Compound & Symmetry & System & Functional & Result & observed \\
\hline
TiGeO$_{4}$ & I$\bar{4}$m2 & -1% biaxial strain parallel to (001) & hybrid DFT (HSE06) & computed direct band gap 4.362 eV; ΔE vs. the undeformed cell 2.135 meV per atom; mean in-plane stress σ$_{∥}$ (positive = tensile) -3.277 GPa & - \\
Sr$_{3}$Ca$_{3}$GeO$_{8}$ & C2/m & - & r2SCAN+D3(BJ) & computed direct band gap 2.639 eV & - \\
RbAgS & P$\bar{6}$m2 & - & hybrid DFT (HSE06) & computed direct band gap 1.376 eV & - \\
Mg$_{2}$SnSiN$_{4}$ & I$\bar{4}$ & - & HISS & computed direct band gap 4.556 eV & - \\
BaSi$_{6}$N$_{8}$O & Imm2 & -2.4% biaxial strain parallel to (001) & AM05 & computed direct band gap 4.467 eV & - \\
In$_{3}$Al$_{2}$P$_{3}$As$_{2}$ & Imm2 & - & r2SCANh & computed direct band gap 1.753 eV & - \\
Al$_{3}$PSb$_{2}$ & I$\bar{4}$m2 & +1% biaxial (110) strain at constant perpendicular cell length & vdW-DF-C09 & computed direct band gap 0.856 eV & - \\
epsilon-InSe & - & P = 2 GPa & HSE06+D3(BJ) & computed direct band gap 1.197 eV & InSe (P-6m2) at ambient pressure: band gap = 1.31 eV (4 K, near-band-edge photoluminescence peak) \\